Experimentally, AuCl3 (P21/c) has a volume of 26.81 Å³/atom (diffraction). With r2SCAN+rVV10, we obtain for gold chloride (AuCl3) (P21/c) an average volume per atom of 25.6 Å³ per atom.
Calculations on TiCr2AlC2 (P63/mmc) with r2SCAN yield a bulk modulus B0 of 164 GPa.
In experiments on LiF (Fm-3m), the volume is 8.17 Å³/atom (diffraction). Calculations on lithium fluoride (LiF) (Amm2) with r2SCAN+rVV10 yield an average volume per atom of 9.3 Å³ per atom.
With r2SCAN+rVV10, we obtain for magnesium zinc sulfide (Mg2ZnS3) (C2/m) a density ρ of 3.42 g/cm3, a ΔE vs. competing phases of 108 meV per atom and a crystal binding energy relative to isolated atoms of 3.77 eV per atom.
With r2SCAN, we obtain for Sc3Ni2Al4 (P-6) a bulk modulus B0 of 106 GPa.
Calculations on half-Heusler TiPdSn (F-43m) with PBE yield an average volume per atom of 20.0 Å³ per atom.
Calculations on hexagonal Laves phase ZrAl2 with PBEsol, Reuss's bound at 300 K yield a bulk modulus in the Reuss approximation at 300 K calculated with the PBEsol functional of 115.4 GPa.
Calculations on elpasolite Cs2NaBiF6 (Fm-3m) with r2SCAN yield an E_f of -2.86 eV per atom.
Calculations on nickel bismuth sulfide (Ni3Bi2S2) (R-3m) with r2SCAN yield an E_f of -0.08 eV per atom.
Calculations on lithium strontium telluride (Li2SrTe2) (P-3m1) with DD-r2SCANH with spin-orbit coupling yield a DD-r²SCANH direct–fundamental gap difference Eg,dir − Eg of 0.81 eV.
With LDA+U, by the generalised Bloch theorem, we obtain for manganese hafnium nitride (MnHfN2) (P3m1) a pitch length of the magnetic spiral calculated with the generalized Bloch theorem of 5.0 Å.
Calculations on Mn2FeRh3Si2 (R3m) with r2SCAN yield an average volume per atom of 12.6 Å³ per atom.
With r2SCAN, we obtain for Rb2HgMnCl6 (Fm-3m) an average volume per atom of 27.4 Å³ per atom.
Calculations on CsAlGeSi4 (Ama2) with r2SCAN yield a density ρ of 3.43 g/cm3, a ΔE vs. competing phases of 88 meV per atom, a crystal binding energy relative to isolated atoms of 3.85 eV per atom and a N(EF) of 0.11 per eV per atom.
Calculations on lithium chromium nitride (Li3CrN3) (C2221) with r2SCAN yield a magnetic moment of 0.00 μB per atom.
Calculations on RbBaIrH6 (F-43m) with HSE06 yield a calculated energy band gap of 4.28 eV.